Computed values

Formula; Space group; System; Functional; Cell volume per atom [Å^3/atom]; observed
CaPd5; P6/mmm, #191; -; rVV10; 18.7; volume = 16.15 Å³/atom (diffraction)
Ge3SiC2; P3m1; at 3 GPa; PET-MAD-S 1.6 (machine-learned potential); 14.5; -
SiGe3O8; C2, #5; -2% uniaxial strain along [010]; DFT-r2SCAN; 14.3; -
Hf3ZrO8; P-4m2; -3% biaxial strain in the (001) plane; DFT-PBE; 10.9; -
InGa2Al2N5; R3m, #160; -1.5% uniaxial strain along [1-100]; DFT-PBEsol; 11.7; -
Hg6PAs; P-6m2; -; PET-OMAD-S (machine-learned potential); 23.1; -
K2Pb2Se5; C2/c, #15; -; DFT (LDA); 27.2; -
K3SbS4; I-43m, #217; -; LAK; 28.9; K3SbS4 (Cmc21): volume = 29.12 Å³/atom (diffraction)
B3V3N8; P-6; -1.5% uniaxial strain along [1-100]; DFT-r2SCAN; 9.6; -
TiMo; R-3m, #166; -; WC; 15.8; -
Sn2GeSeTe2; P-3m1, #164; -0.8% biaxial strain in the (0001) plane; DFT-PBE; 29.4; -
4H-SiC; -; at 6 GPa; DFT-PBEsol; 10.1; SiC (R3m) at ambient pressure: volume = 10.36 Å³/atom (diffraction)
NbOTe; Pmn2_1, #31; -; DFT-PBEsol; 17.6; -
NbMoAs4; Cm, #8; +1.2% uniaxial strain along [010]; DFT-PBE; 17.9; -
ZrTi2O6; C222, #21; at 1.5 GPa; DFT-r2SCAN; 21.0; -
In2GaAlS6; P-6m2; at 1 GPa; PET-MAD-S 1.6+D3(BJ) (machine-learned potential); 20.4; -
Ba3SrNb2O9; P63/mmc; -1.5% uniaxial strain along [1-100]; DFT-PBEsol; 16.3; unstrained Ba3SrNb2O9 (P63/mmc): volume = 16.33 Å³/atom (diffraction)
TiTaCo2; P4/mmm, #123; -; DFT-PBE; 13.5; -
RuPdNiSi6; P3m1; -; RPBE; 15.2; -
Mg2SSe; P-4m2, #115; -; MS2; 24.3; -
WS3; P6/mmm, #191; -; PET-OMat-S (machine-learned potential); 27.7; -
La2CuS4; I4/mmm, #139; -; DFT-PBEsol; 21.0; La2CuS4 (P21/c): volume = 21.90 Å³/atom (diffraction)
Ga4P3As; Amm2; +2.25% uniaxial strain along [100]; DFT (LDA); 20.5; -
α-TeO2; P4_12_12, #92; -; DFT-PBEsol; 14.4; volume = 14.66 Å³/atom (diffraction)